DFT results

Formula; Space group; System; measured; Functional; Remark; Result
Be₂N₃SbSi₂; C2; -; -; r2SCAN; -; "crystallographic density Dx 3.585 g/cm^3; mean NN distance 1.749 Å; lattice parameter a 9.048 Å; lattice parameter b 4.494 Å; cell length c 5.774 Å; β (conventional cell) 110.1 °"
BiF₈HgSb; Cm; -; -; PET-MAD-S 1.6 (machine-learned potential); -; volume per atom 15.7 Å³/atom
osbornite (titanium nitride); -; biaxially strained by +2.4% in the (111) plane; unstrained TiN (Fm-3m): plasma energy 7 eV; LDA; -; "density of states N(E) averaged over approximately EF ± 0.2 eV 0.415 states/eV per atom; average Fermi velocity 6.987 10⁵ m/s; direction-averaged Drude plasma frequency 7.735 eV; bare in-plane plasma frequency ωp,ab 7.613 eV; c-axis unscreened plasma energy 7.973 eV; directionally averaged resistivity–mean free path product 6.021 10⁻¹⁶ Ω m²"
BaSrSi; Pnma; -; -; LDA; -; "polycrystalline shear modulus in the Voigt-Reuss-Hill approximation 17.00 GPa; Hill-averaged Young's modulus 43.33 GPa; Poisson's ratio from the Hill-averaged bulk and shear moduli 0.275; longitudinal sound speed in the polycrystalline material 3.612 km s⁻¹; shear sound speed (polycrystalline) 2.014 km s⁻¹; Debye temperature from elastic constants 207.3 K"
C₄TaTi₂V; R3̄m; -; -; HSE06; -; volume per atom 9.9 Å³/atom
BaBiIO₂; I4mm; +6.75% shear, axes [100] and [001]; -; HSE06; -; calculated bandgap energy 2.95 eV
Be2Zn2STe3; P-4m2; -; -; MS0; -; E_form -0.52 eV/atom
Mo₂SSeTe₂; R3m; -; -; r2SCAN+rVV10; -; volume per atom 22.1 Å³/atom
CGaV₂; R3m; -; -; HSE06; -; E_form -0.63 eV/atom
Cu₁₀GeSn; C2/m; at a pressure of 3 GPa; -; PBEsol; -; density of states N(E) averaged over approximately EF ± 0.4 eV 0.288 states/eV per atom
L10 PtV; -; -; -; PBEsol; without LO-TO splitting; highest Γ-point phonon frequency 231 cm^-1
w-boron nitride; -; biaxially strained by +1% in the (112̄0) plane; BN (hexagonal layered, P63/mmc): smallest direct gap 6.36 eV (film, 300 K, photocurrent excitation spectroscopy); HSE06; -; calculated direct band gap 9.804 eV
Hg₅MgSe₄Te₂; P31m; -; -; HSE06; -; calculated direct band gap 0.330 eV
Br₂Pb₃S₂; C2/m; -; -; AM05; -; hole conductivity effective mass (directional harmonic mean) 0.380 mₑ
AlV₂; Cmcm; -; -; r2SCAN-L; -; density of states N(E) averaged over approximately EF ± 0.2 eV 0.870 states/eV per atom
Cd₃MgSSe₃; R3m; -; -; MACE-MPA-0 (machine-learned potential); -; E_form -0.80 eV/atom
BaHfP2O8; P-3m1; -; -; HSE06; -; calculated bandgap energy 6.29 eV
CSbZr₆; R3̄; -; -; HISS+SOC; -; volume per atom 20.8 Å³/atom
O₃RaTi; Pm3̄m; -; -; PET-MAD-S 1.6 (machine-learned potential); -; "longitudinal sound speed in the polycrystalline material 5.964 km s⁻¹; shear sound speed (polycrystalline) 3.559 km s⁻¹; Debye temperature from elastic constants 494.5 K"
Hf₃S₂SeTe₃; R3; -; -; r2SCAN+D3(BJ); without LO-TO splitting; highest Γ-point phonon frequency 279 cm^-1
LiSSeY; R3m; -; -; PET-OMat-S (machine-learned potential); -; volume per atom 21.8 Å³/atom
La4NiAl3; Pmm2; on the lattice of La4NiGa3; -; PET-OMat-S (machine-learned potential); without LO-TO splitting; highest Γ-point phonon frequency 337 cm^-1
TiZn2Sb; I-4m2; -; -; PBEsol; -; Debye temperature from elastic constants 380.6 K
O₃PtSi; C2/m; -; -; SCAN+rVV10; -; me* 1.13 mₑ